Computed values

Formula	Space group	Case	Functional	Remark	Result	experiment
Nb₄Ta₂C₃N₃	P3m1, trigonal	-	PBEsol	doubtful: it includes the strain energy of another functional's geometry	ΔHf -1.08 eV atom⁻¹	-
Al₈P₃As₂Sb₃	P3m1, trigonal	-	LAK	-	calculated width of the largest electronic gap close to EF 0.660 eV; calculated HOMO-LUMO gap 0.660 eV	-
BaMg₂N₂ (barium magnesium nitride)	P2/m, monoclinic	(110)-oriented surface, film 8.0 angstroms in thickness	PBE	-	surface energy per unit area 0.17 J/m2	-
Ta₂NbP₃ (tantalum niobium phosphide)	Amm2, orthorhombic	(010)-oriented surface, film 4.9 angstroms in thickness	PET-OMAD-S (machine-learned potential)	doubtful: the cell's symmetry or starting geometry may have kept it from a lower structure	surface energy per unit area 2.39 J/m2	-
Heusler SnMnNi₂(110) slab	Fm-3m, cubic	film 4.2 angstroms in thickness	MACE-MPA-0 (machine-learned potential)	-	surface energy per unit area 1.20 J/m2	-
Sn₃Si (tin silicide)	I-42d, tetragonal	(110)-oriented surface, film 8.4 angstroms in thickness	rev-vdW-DF2	-	electron work function 4.39 eV	-
zinc-blende BP	F-43m	(110) surface, 11.3 Å film	r2SCAN+rVV10	-	surface energy per unit area 2.33 J/m2	-
HfC (hafnium carbide)	I4/mmm, tetragonal	point defect P_C, 25% P-doped, under +1% (001) epitaxial strain	PBEsol	-	D(E) averaged from about 0.4 eV below to about 0.4 eV above EF 0.204 states/eV per atom	-
FeLiSSe	P3m1, trigonal	-	LDA	-	lowest optical phonon frequency at Γ (imaginary shown as negative) 83.82 cm^-1	-
PbSn	R-3m	(11-20) surface, 5.1 Å film	PBEsol	-	electron work function 4.09 eV	-
wolframite-type NbScO₄(001) slab	-	film 10.1 angstroms in thickness	r²SCAN	-	calculated bandgap energy 3.47 eV	bulk NbScO4 (monoclinic wolframite-type, P2/c): band gap = 4.8 eV (powder, UV-vis diffuse reflectance)
chalcopyrite MgSiP₂	-	-	PET-OMat-S (machine-learned potential)	-	bulk modulus B 70 GPa	-
BaZrO₃ (barium zirconium oxide)	Cmmm, orthorhombic	point defect N_O (site 2 of 2), 4.17% N-doped, under +0.8% (110) epitaxial strain	PBEsol	-	cell spin magnetic moment 1 μB; maximum site-projected spin moment 0.619 μB	-
zircon VGdO₄(110) slab	-	film 5.1 angstroms in thickness	LAK	-	maximum site-projected spin moment 6.703 μB	-
Pd2Si	P31m	-	r²SCAN	-	lattice parameter a 6.475 Å; cell length c 3.508 Å	-
TiNbSi₄ (titanium niobium silicide)	F222, orthorhombic	point defect Zn_Si (14-fold site), 6.25% Zn doping	PBEsol	-	D(E) averaged from about 0.4 eV below to about 0.4 eV above EF 0.285 states/eV per atom	-